{"compound": "orthorhombic Ba2Ge4Te3Se7", "space_group": "Ima2, no. 46", "method": "G0W0 with spin-orbit coupling", "calculated band gap [eV]": 1.86}
{"compound": "orthorhombic CaGaB3O7", "space_group": "Cmme, no. 67", "method": "r²SCAN", "calculated band gap [eV]": 5.45}
{"compound": "orthorhombic Ir2Te3", "space_group": "Pbcn, no. 60", "method": "r²SCAN", "calculated band gap [eV]": 0.00}
{"compound": "Sc2Te3", "space_group": "Immm", "method": "HSE06+D3", "remark": "without spin-orbit coupling", "calculated band gap [eV]": 0.29}
{"compound": "rhombohedral aluminum fluoride", "experimental value": "band gap = 11.0 eV (approximate value)", "method": "DD-r2SCANH", "calculated band gap [eV]": 14.99}
{"compound": "triclinic RbTlEr4Ta2W4O24", "space_group": "P-1, no. 2", "method": "PBE0", "remark": "4f levels left out", "calculated band gap [eV]": 6.35}
{"compound": "TmAcSc2O6", "space_group": "Pmc21", "method": "DD-RSH-CAM", "remark": "4f levels left out", "calculated band gap [eV]": 7.34}
{"compound": "orthorhombic BeCN2", "space_group": "Cmc2_1, no. 36", "method": "HSE06", "calculated band gap [eV]": 2.04}
{"compound": "cubic ordered ScGa0.5Al0.5", "space_group": "Fm-3m, no. 225", "method": "r2SCAN+rVV10", "calculated band gap [eV]": 0.00}
{"compound": "α-PbO2-type zinc fluoride", "experimental value": "ZnF2 (P42/mnm): band gap = 7.0 eV", "method": "HSE06", "calculated band gap [eV]": 6.22}
{"compound": "chalcopyrite ZnGeP2", "space_group": "I-42d", "experimental value": "band gap = 2.2 eV (chalcopyrite, 298 K)", "method": "r2SCANh", "calculated band gap [eV]": 1.92}
{"compound": "hexagonal BaPdO3", "space_group": "P6_3/mmc, no. 194", "method": "HSE06", "calculated band gap [eV]": 1.63}
{"compound": "orthorhombic pentacalcium trialuminate", "space_group": "Cmc2_1, no. 36", "method": "r²SCAN", "calculated band gap [eV]": 4.99}
{"compound": "tetragonal Ni2AlTe", "space_group": "P4/nmm, no. 129", "method": "r2SCAN+rVV10", "calculated band gap [eV]": 0.00}
{"compound": "monoclinic K4ZnO3", "space_group": "Cc, no. 9", "method": "HSE06", "calculated band gap [eV]": 2.91}
{"compound": "orthorhombic Zn2BeO3", "space_group": "Cmc2_1, no. 36", "method": "HSE06+D3", "calculated band gap [eV]": 4.03}
{"compound": "CaZn9Al2", "space_group": "I41/amd", "method": "r²SCAN", "calculated band gap [eV]": 0.00}
{"compound": "tetragonal CaLaRu", "space_group": "P4/mmm, no. 123", "method": "r²SCAN", "calculated band gap [eV]": 0.00}
{"compound": "monoclinic trititanium pentoxide", "space_group": "C2/m, no. 12", "system": "spin-paired calculation", "experimental value": "Ti3O5 (C2/m): band gap = 0.14 eV", "method": "r²SCAN", "calculated band gap [eV]": 0.00}
{"compound": "In2Se5", "space_group": "C2", "method": "r2SCAN+rVV10", "calculated band gap [eV]": 1.42}
{"compound": "tetragonal MgBe3Se4", "space_group": "P-4m2, no. 115", "method": "HSE06", "calculated band gap [eV]": 3.49}
{"compound": "monoclinic Pb4Sn2NbAsO13", "space_group": "C2, no. 5", "method": "r2SCANh", "calculated band gap [eV]": 2.46}
{"compound": "monoclinic HgGe5Si2SbAs", "space_group": "C2, no. 5", "method": "HSE06", "calculated band gap [eV]": 1.09}
{"compound": "trigonal Fe3CoNi2", "space_group": "P-3m1, no. 164", "method": "r²SCAN", "calculated band gap [eV]": 0.00}
{"compound": "rhombohedral Sr4La4Al6WSiO24", "space_group": "R3, no. 146", "method": "HSE06", "calculated band gap [eV]": 3.77}
{"compound": "tetragonal dimolybdenum boride", "experimental value": "band gap = 0 eV (a metal, no gap)", "method": "r²SCAN", "calculated band gap [eV]": 0.00}
{"compound": "triclinic Cu2Ti3Nb2O12", "space_group": "P-1, no. 2", "method": "HSE06", "calculated band gap [eV]": 1.75}
{"compound": "monoclinic Sn3WO6", "space_group": "C2/c, no. 15", "method": "HSE06", "calculated band gap [eV]": 2.88}
{"compound": "WC-type zirconium monotelluride", "method": "r²SCAN", "calculated band gap [eV]": 0.00}
{"compound": "monoclinic Bi2FeTa3O12", "space_group": "Pc, no. 7", "method": "r2SCANh", "calculated band gap [eV]": 3.25}
{"compound": "tetragonal ordered Ge0.25Si0.75S2", "space_group": "P-4, no. 81", "method": "HSE06", "calculated band gap [eV]": 3.78}
{"compound": "Be4Te3S", "space_group": "I-42m", "method": "r2SCAN+rVV10", "calculated band gap [eV]": 2.33}